DFT results

Ba2ScTaO6 (P4/mmm, tetragonal) by SevenNet-l3i5 (machine-learned potential) => bulk modulus 141 GPa
cubic perovskite BTO by r²SCANh => theoretical band gap 2.8 eV [lab value: band gap = 3.41 eV (thermal gap from high-temperature equilibrium conductivity (above 600 C), conductivity minimum vs PO2)]
ordered W0.5Mo0.5S2 (P-6m2, hexagonal), +2% [11-20] uniaxial strain, lateral dimensions fixed by GFN1-xTB (tight binding) (remark: doubtful: it relaxed to a cell whose proportions differ from the given one's by over 8%) => lowest optical phonon at the zone centre (negative if imaginary) 21.56 cm⁻¹
Sn2C3Si3 (Pm, monoclinic) by PBE => formation energy 0.7 eV/atom
Ti4Ta2CN (P-3m1) by r²SCAN+rVV10 => theoretical band gap 0.0 eV
CsTlBrF2 (Imm2, orthorhombic) by r²SCAN+D3(BJ) => hole mass (harmonic mean over directions) 1.070 m_e
ordered NaGaSe1.5Te0.5 (P3m1, trigonal) by PBEsol+D3(BJ) (remark: doubtful: it includes the strain energy of another functional's geometry) => formation energy -0.1 eV/atom
ordered Hf0.5Zr0.5O2 (P21, monoclinic) by PBEsol => mean distance from the Zr site to its 7 nearest neighbours 2.151 Å
InGaAsSb (I-4m2) by PBE0 => theoretical band gap 0.6 eV
YLaAl2O6 (P21/c, monoclinic) by LAK => hole mass (harmonic mean over directions) 1.612 m_e
HfVS4 (C2/m, monoclinic), spin-restricted by PBE+D3(BJ) => energy relative to the ferromagnetic start 60.36 meV per V atom
HfZr3O8 (Pm), +1.2% biaxial strain in the (001) plane by PBE => hole mass (harmonic mean over directions) 2.541 m_e
NbMo2CN2 (P3m1, trigonal) by MACE-MPA-0 (machine-learned potential) => volume 10 Å³/atom
Ni3Cu (Cmmm, orthorhombic) by PBE => magnetic moment 0.4 μB/atom
Ta3Ir2Co6Al (Cm, monoclinic), P = 12 GPa by PET-OMat-S (machine-learned potential) => volume 13 Å³/atom
rock-salt LaSe (Fm-3m), at 6 GPa by PET-OMat-S (machine-learned potential) => volume 26 Å³/atom [lab value: LaSe (Fm-3m) at ambient pressure: volume = 27.65 Å³/atom (diffraction)]